niningerite (magnesium sulphide) / PBE / one-third of the trace of the high-frequency dielectric tensor 5.414; vs experiment: electronic permittivity 5.11 (rock-salt)
calcium nitride hydride (Ca<sub>2</sub>NH) (space group P-3m1), uniaxial [0001] strain of -3%, laterally clamped / PBE / one-third of the trace of the high-frequency dielectric tensor 5.617
CaB2SnO6 (space group R-3) / LDA / one-third of the trace of the high-frequency dielectric tensor 3.388 / polarization-averaged long-wavelength refractive index 1.841 / birefringence Δn (n<sub>e</sub> − n<sub>o</sub>) -0.156; vs experiment: refractive index 1.66 (at 589 nm, along c, mineral optical data), size of the birefringence 0.118 (nordenskioldine)
RbKHgO<sub>2</sub> (space group I4mm) / PBEsol / one-third of the trace of the high-frequency dielectric tensor 3.055 / polarization-averaged long-wavelength refractive index 1.748 / birefringence Δn (n<sub>e</sub> − n<sub>o</sub>) 0.230
Al2NP (space group Pmc21) / PBE (remark: doubtful) / one-third of the trace of the high-frequency dielectric tensor 7.599 / polarization-averaged long-wavelength refractive index 2.757
ScInBN<sub>3</sub> (space group P-3m1) / PBE (remark: doubtful) / one-third of the trace of the high-frequency dielectric tensor 11.80 / polarization-averaged long-wavelength refractive index 3.436
rutile titania, under 3 GPa pressure / PBE / one-third of the trace of the high-frequency dielectric tensor 7.912 / polarization-averaged long-wavelength refractive index 2.813; vs experiment: TiO2 (rutile, P42/mnm) at ambient pressure: electronic permittivity 7.37 (weighted mean over directions), refractive index 2.616 (at 589 nm, lower of two principal indices)
InGa<sub>2</sub>ScN<sub>4</sub> (space group P3m1), ε_[0001] = +0.5%, uniaxial / PBEsol (remark: doubtful) / one-third of the trace of the high-frequency dielectric tensor 6.790
rutile-type calcium bromide, ε_[110] = +2%, uniaxial / PBEsol / one-third of the trace of the high-frequency dielectric tensor 3.223 / polarization-averaged long-wavelength refractive index 1.795
Mg<sub>2</sub>CdZnO<sub>4</sub> (space group Pm), ε<sub>biax</sub> = +2% in the (001) plane, all other strains zero / PBEsol (remark: doubtful) / one-third of the trace of the high-frequency dielectric tensor 4.263 / polarization-averaged long-wavelength refractive index 2.065
Cs<sub>2</sub>AgYCl<sub>6</sub> (space group Fm-3m) / PBEsol / one-third of the trace of the high-frequency dielectric tensor 3.317 / polarization-averaged long-wavelength refractive index 1.821 / birefringence Δn (n<sub>e</sub> − n<sub>o</sub>) 0.000
ordered HfS<sub>1.75</sub>Se<sub>0.25</sub> (space group P3m1), ε<sub>biax</sub> = -2.25% in the (0001) plane, all other strains zero / PBE+D3(BJ) (remark: doubtful) / one-third of the trace of the high-frequency dielectric tensor 10.69 / polarization-averaged long-wavelength refractive index 3.269
B1 gallium(III) nitride / PBEsol / one-third of the trace of the high-frequency dielectric tensor 8.133 / polarization-averaged long-wavelength refractive index 2.852 / birefringence Δn (n<sub>e</sub> − n<sub>o</sub>) 0.000; vs experiment: GaN (wurtzite, P63mc): electronic permittivity 5.35 (high-frequency), refractive index 2.4 (at 555 nm, 300 K)
SnGeO4 (space group Cmmm) / PBE (remark: doubtful) / one-third of the trace of the high-frequency dielectric tensor 4.869
Mg2PI (space group R3m) / PBE+D3(BJ) (remark: doubtful) / one-third of the trace of the high-frequency dielectric tensor 5.732
BC<sub>2</sub>N (space group P222<sub>1</sub>), (010) biaxial strain, ε = -1.6% / r2SCAN / one-third of the trace of the high-frequency dielectric tensor 5.446
zinc-blende ZnSe (space group F-43m) / PBE+D3(BJ) / one-third of the trace of the high-frequency dielectric tensor 7.230 / polarization-averaged long-wavelength refractive index 2.689 / birefringence Δn (n<sub>e</sub> − n<sub>o</sub>) 0.000; vs experiment: electronic permittivity 5.9 (cubic), refractive index 2.4 (infrared)
K<sub>3</sub>SbO<sub>4</sub> (space group I-43m) / PBEsol / one-third of the trace of the high-frequency dielectric tensor 2.939
Ga<sub>2</sub>Al<sub>2</sub>P<sub>3</sub>As (space group Amm2), shear strain of +3.6% between the [001] and [010] directions / PBEsol (remark: doubtful) / one-third of the trace of the high-frequency dielectric tensor 9.951 / polarization-averaged long-wavelength refractive index 3.155
hexagonal cadmium telluride / PBE+D3(BJ) (remark: doubtful) / one-third of the trace of the high-frequency dielectric tensor 8.922 / polarization-averaged long-wavelength refractive index 2.987; vs experiment: CdTe (F-43m): refractive index 2.67 (infrared); CdTe (zincblende, F-43m): electronic permittivity 7.25
ordered Al<sub>0.75</sub>In<sub>0.25</sub>N (space group Pm-3m) / PBE / one-third of the trace of the high-frequency dielectric tensor 5.944
NaMgAs (space group P4/nmm), +1.5% uniaxial strain along [001] / PBE (remark: doubtful) / one-third of the trace of the high-frequency dielectric tensor 8.697
SnGe<sub>2</sub>Si<sub>3</sub>N<sub>8</sub> (space group C2/m) / PBEsol (remark: doubtful) / one-third of the trace of the high-frequency dielectric tensor 6.272
PTO (PbTiO<sub>3</sub>) (space group I4/mcm) / LDA / one-third of the trace of the high-frequency dielectric tensor 8.671 / polarization-averaged long-wavelength refractive index 2.945; vs experiment: PbTiO3 (P4mm): electronic permittivity 7 (300 K), refractive index 2.668 (ceramic, at 633 nm, 300 K, ellipsometry)
γ-Si3N4 (space group Fd-3m) / PBE+D3(BJ) / one-third of the trace of the high-frequency dielectric tensor 5.245; vs experiment: Si3N4 (amorphous): electronic permittivity 3.8
Sb<sub>2</sub>AlP<sub>2</sub>As (space group P3m1) / PBE (remark: doubtful) / one-third of the trace of the high-frequency dielectric tensor 11.40 / polarization-averaged long-wavelength refractive index 3.376
CdZnSeTe (space group P3m1) / PBEsol (remark: doubtful) / one-third of the trace of the high-frequency dielectric tensor 8.524 / polarization-averaged long-wavelength refractive index 2.920
Sn3SiO8 (space group Cmmm), +2% uniaxial strain along [001] / PBE (remark: doubtful) / one-third of the trace of the high-frequency dielectric tensor 4.655 / polarization-averaged long-wavelength refractive index 2.158
InScO<sub>3</sub> (space group P3m1) / PBE+D3(BJ) (remark: doubtful) / one-third of the trace of the high-frequency dielectric tensor 5.544 / polarization-averaged long-wavelength refractive index 2.355
aluminum nitride (AlN) (space group Fm-3m) / PBEsol / one-third of the trace of the high-frequency dielectric tensor 5.192; vs experiment: AlN (P63mc): electronic permittivity 4.6
Ca<sub>3</sub>AsI<sub>3</sub> perovskite / PBEsol (remark: doubtful) / one-third of the trace of the high-frequency dielectric tensor 6.287 / polarization-averaged long-wavelength refractive index 2.507
SnSSe (space group P-3m1), (0001) biaxial strain, ε = -2.4% / PBE+D3(BJ) (remark: doubtful) / one-third of the trace of the high-frequency dielectric tensor 9.826